1. orthorhombic WNiB (Pnma): PBEsol energy of formation -0.4 eV per atom
2. orthorhombic CuMgZn10S11Cl (Pmc2_1): r2SCAN+rVV10 energy of formation -1.0 eV per atom
3. CdInP2 (P-4m2): r2SCAN+rVV10 energy of formation 0.0 eV per atom
4. monoclinic Bi2RhIrSe2 (P2_1): r2SCAN+rVV10 energy of formation -0.4 eV per atom
5. CuCrO4 (P-1): r2SCAN+U+rVV10 energy of formation -1.3 eV per atom
6. Zr20Sb12N3Br (P-31m): r2SCAN energy of formation -1.0 eV per atom
7. hexagonal Nb2S3 (P6_322): r2SCAN energy of formation -1.3 eV per atom
8. trigonal Rb2Ni9In2Sn5 (P-3m1): r2SCAN+rVV10 energy of formation -0.2 eV per atom
9. triclinic ZrGe8Si3Se24 (P1): r2SCAN+rVV10 energy of formation -0.4 eV per atom
10. orthorhombic LaTa2O5N (Pnma): r2SCAN energy of formation -3.0 eV per atom
11. Ca5Ag12CdTe12 (P-31m): HSEsol energy of formation -0.7 eV per atom
12. Ti8Nb3SbO26 (P2/m): r2SCAN energy of formation -3.0 eV per atom
13. cubic PaFe2Ga (Fm-3m): r2SCAN energy of formation 0.0 eV per atom
14. rhombohedral NaSn2Sb2 (R-3m): r2SCAN+rVV10 energy of formation -0.2 eV per atom
15. orthorhombic CaMgSnS4 (Pnma): r2SCAN+rVV10 energy of formation -1.4 eV per atom
16. orthorhombic Nb3Ir5 (Amm2): r2SCAN energy of formation -0.6 eV per atom
17. triclinic NaLa23V7O44(PO4) (P1): HSE06 energy of formation -3.3 eV per atom
18. orthorhombic Li4Ba2SrBi4 (Immm): r2SCAN+rVV10 energy of formation -0.9 eV per atom
19. cubic Lu3TiO6 (Ia-3): r2SCAN+U energy of formation -3.7 eV per atom
20. Sc2Zr5O13 (R3): r2SCAN energy of formation -3.7 eV per atom
21. tetragonal Ba6Hf4O13 (P4/mmm): r2SCAN energy of formation -3.4 eV per atom
22. cubic Ni3CoO4 (Pm-3m): r2SCAN+U energy of formation -1.2 eV per atom
23. tetragonal Hf2Ti5Al13 (P4/mmm): r2SCAN energy of formation -0.4 eV per atom
24. LaFeO3 perovskite (Pnma): r2SCAN+U energy of formation -2.8 eV per atom [lab value: formation enthalpy -1351 kJ/mol, or -2.801 eV/atom (compiled experimental thermochemistry)]
25. trigonal Nb2CSeS (P321): r2SCAN+rVV10 energy of formation -1.0 eV per atom
26. tetragonal Sr2Hf3Te2 (I4/mmm): r2SCAN energy of formation -0.9 eV per atom
27. tetragonal CdZn2F6 (P4_2/mnm): r2SCAN energy of formation -2.5 eV per atom
28. monoclinic V11S20 (C2/m): r2SCAN energy of formation -1.1 eV per atom
29. rhombohedral Hf2Al4Si2C7 (R-3m): r2SCAN energy of formation -0.4 eV per atom
30. trigonal Ti12Mo4N15 (P-3m1): r2SCAN energy of formation -1.5 eV per atom
31. tetragonal TlAgCd2As2Se6 (I-42m): r2SCAN+rVV10 energy of formation -0.4 eV per atom
32. tetragonal TaW2Sn (P4/nmm): r2SCAN energy of formation 0.1 eV per atom